## Cu$_2$SrB$_2$O$_6$ (space group I4/mcm, #140)
HSE06 results
remark: not the ground state
theoretical maximum gap around the Fermi energy: 3.341 eV
theoretical energy of the lowest unoccupied state relative to the highest occupied state: 3.341 eV
max. atomic spin moment m$_s$: 0.734 μ_B

## InTl$_2$RbBr$_4$ (space group P2/m, #10), point defect $\mathrm{Tl_{Br}}^{×}$ (next to 1 In, 2 Rb and 3 Tl), periodic cell with 32 atoms
mBEEF results
remark: doubtful
theoretical maximum gap around the Fermi energy: 1.213 eV

## MnI$_2$O$_6$ (space group P2$_1$, #4), point defect $\mathrm{N_{O}}$ (site 6 of 6), x_N = 4.17%
LDA results
remark: not the ground state
theoretical maximum gap around the Fermi energy: 0.479 eV
theoretical energy of the lowest unoccupied state relative to the highest occupied state: 0.285 eV

## HgCd$_3$Mg$_2$Te$_6$ (space group P$\bar{4}$m2, #115)
HSE06 results
theoretical maximum gap around the Fermi energy: 1.571 eV
theoretical energy of the lowest unoccupied state relative to the highest occupied state: 1.571 eV

## K$_5$H$_4$F (space group Immm, #71)
HSE06 results
theoretical maximum gap around the Fermi energy: 4.699 eV
theoretical energy of the lowest unoccupied state relative to the highest occupied state: 4.699 eV

## Rb$_2$PoCl$_6$ (space group I4/m, #87)
DD-r2SCANH results
theoretical maximum gap around the Fermi energy: 5.564 eV
theoretical energy of the lowest unoccupied state relative to the highest occupied state: 5.564 eV

## strontium aluminum niobate (space group Fm$\bar{3}$m, #225), point defect $\mathrm{Pt_{Nb}}$, substituted fraction x = 1/4
TM results
theoretical maximum gap around the Fermi energy: 2.621 eV
theoretical energy of the lowest unoccupied state relative to the highest occupied state: 0.000 eV

## ZnCdSSe (space group Pm, #6)
HSE06 results
theoretical maximum gap around the Fermi energy: 1.807 eV
theoretical energy of the lowest unoccupied state relative to the highest occupied state: 1.807 eV
lab value: Cd0.5Zn0.5S0.5Se0.5 (wurtzite, P63mc): band gap = 2.43 eV (film, 300 K, optical transmission)

## Zn$_2$Si$_2$P$_3$As (space group C2, #5)
r2SCAN0 results
theoretical maximum gap around the Fermi energy: 2.706 eV
theoretical energy of the lowest unoccupied state relative to the highest occupied state: 2.706 eV

## Ca$_2$LiNSe (space group P4/mmm, #123), point defect $\mathrm{Ge_{N}}$, substituted fraction x = 1/8
r2SCAN+rVV10 results
theoretical maximum gap around the Fermi energy: 0.363 eV
theoretical energy of the lowest unoccupied state relative to the highest occupied state: 0.000 eV

## γ-Ge3N4 (space group Fd-3m)
HSE06 results
theoretical maximum gap around the Fermi energy: 3.445 eV
theoretical energy of the lowest unoccupied state relative to the highest occupied state: 3.445 eV

## Pt2S3Se, neutral S-on-Se antisite in a sheet, 36-atom cell
LDA results
theoretical maximum gap around the Fermi energy: 1.554 eV
theoretical energy of the lowest unoccupied state relative to the highest occupied state: 1.554 eV

## RuLaCa$_2$O$_6$ (space group Pc, #7), point defect $\mathrm{Na_{Ca}}$ (6-fold site), substituted fraction x = 1/8
HSE06 results
remark: not the ground state; doubtful
theoretical maximum gap around the Fermi energy: 1.020 eV

## magnesium acetylide (space group P4$_2$/mnm, #136)
PBEsol results
theoretical maximum gap around the Fermi energy: 2.314 eV
theoretical energy of the lowest unoccupied state relative to the highest occupied state: 2.314 eV

## MgScTaO5 (space group Amm2), N substituting for O (site 2 of 6), 1 in 30
DD-PBE0 results
remark: doubtful
theoretical maximum gap around the Fermi energy: 3.126 eV

## Pb4CdSTe4 (space group C2/m)
revPBE0 results
remark: doubtful: the k-points may have missed a band edge, or a crossing of bands
theoretical maximum gap around the Fermi energy: 1.541 eV
theoretical energy of the lowest unoccupied state relative to the highest occupied state: 1.541 eV

## alpha-germanium selenide (space group Pnma, #62)
HSE12s+SOC results
theoretical maximum gap around the Fermi energy: 1.307 eV
theoretical energy of the lowest unoccupied state relative to the highest occupied state: 1.307 eV
lab value: band gap = 1.16 eV (orthorhombic)

## epsilon-gallium selenide
r2SCAN+D3(BJ) results
theoretical maximum gap around the Fermi energy: 1.450 eV
theoretical energy of the lowest unoccupied state relative to the highest occupied state: 1.450 eV
lab value: band gap = 2.0 eV (300 K)

## Ba2BiNbO6 (space group R3), neutral Ba interstitial, 30-atom cell
HSE06 results
theoretical maximum gap around the Fermi energy: 2.634 eV
theoretical energy of the lowest unoccupied state relative to the highest occupied state: 0.671 eV
lab value: Ba2BiNbO6 (double perovskite, R-3): band gap = 2.8 eV (film, 300 K, UV-vis-NIR absorption)

## SiAs2, sheet
PBEsol+D3 results
theoretical maximum gap around the Fermi energy: 1.393 eV
theoretical energy of the lowest unoccupied state relative to the highest occupied state: 1.393 eV

## Al$_5$Ga$_2$InAs$_8$ (space group Cm, #8), point defect $\mathrm{B_{Al}}$ (site 1 of 5), substituted fraction x = 1/10
LDA results
theoretical maximum gap around the Fermi energy: 0.659 eV
theoretical energy of the lowest unoccupied state relative to the highest occupied state: 0.659 eV

## silica (space group Ibam, #72), point defect $\mathrm{Zn_{Si}}$ (site 2 of 2), substituted fraction x = 1/12
CAM-B3LYP results
remark: doubtful
theoretical maximum gap around the Fermi energy: 4.844 eV
lab value: undoped SiO2 (phase not stated): band gap = 9.0 eV (300 K)

## wurtzite cadmium selenide, point defect $\mathrm{Ge_{Cd}}$, substituted fraction x = 1/18
HSE06 results
remark: doubtful: the step to a band edge, which was taken from another method's bands, may not hold here
theoretical maximum gap around the Fermi energy: 1.162 eV
theoretical energy of the lowest unoccupied state relative to the highest occupied state: 1.162 eV
lab value: undoped CdSe (P63mc): band gap = 1.7 eV (300 K)

## kesterite ZnCu$_2$GeTe$_4$, point defect $\mathrm{Cd_{Cu}}$ (site 2 of 2), x_Cd = 25%
HSE06 results
theoretical maximum gap around the Fermi energy: 0.483 eV
theoretical energy of the lowest unoccupied state relative to the highest occupied state: 0.000 eV